DFT results

Hf2ZrS5Se in Cm was studied in r2SCAN+D3(BJ) (remark: doubtful), where its CBM effective mass equals 0.64 m_e. Within r2SCAN+rVV10, WNi2 in Immm (under biaxial strain of +2% in the (001) plane) is found to have a calculated band-gap energy of 0.00 eV. Cd3Te2Cl2 in I213 was studied in PBE0-1/3+SOC, where its softest optical mode frequency at q = 0 (negative if unstable) equals 26.02 cm-1. Within DFT (PBEsol), ordered W0.375Mo0.625 in C2 is found to have a D(E) averaged from about 0.2 eV below to about 0.2 eV above E_F of 0.562 states/eV per atom, a modulus of rigidity (Hill average) of 141.5 GPa, a modulus of elasticity (Hill average) of 366.2 GPa, a ν_VRH of 0.294, an aggregate compressional wave velocity V_P of 5.923 km s⁻¹ and a transverse wave speed c_T in a polycrystalline solid of 3.196 km s⁻¹. Within MACE-MPA-0 (machine-learned potential), SrSiN2 in Cmce (remark: without LO-TO splitting) is found to have an ω_max(Γ) of 1002 cm-1. rutile stannic oxide in P42/mnm (+2.4% axial strain along [100] at fixed cross-section) was studied in DFT (r2SCAN), where its mean nearest-neighbor separation equals 2.074 Å, its shortest Sn–X distance (X in the first shell) equals 2.074 Å and its distance from Sn to its farthest first-shell neighbor equals 2.087 Å. Ge5Pb3C6 in Cm was studied in hybrid DFT (HSE06), where its D(E) averaged from about 0.4 eV below to about 0.4 eV above E_F equals 0.164 states/eV per atom. Within PET-OMAD-S (machine-learned potential), K2PtS2 in Cmc21 is found to have a volume of 24.4 Å³ per atom. In experiments on K2PtS2 (Immm), the volume is 23.82 Å³/atom (diffraction). Within PET-MAD-S 1.6 (machine-learned potential), Sr2TlGa3P4 in Cm is found to have a transverse wave speed c_T in a polycrystalline solid of 2.896 km s⁻¹ and a θ_D from elastic constants of 331.5 K. Sc4InN2S in P-6m2 was studied in DFT (PBEsol), where its compression modulus equals 124 GPa. SrH2SeS in P3m1 was studied in rev-vdW-DF2, where its volume equals 23.2 Å³ per atom. MgLuYAl in F-43m (in the MgLaYAl lattice) was studied in hybrid DFT (HSE06), where its calculated band-gap energy equals 0.00 eV.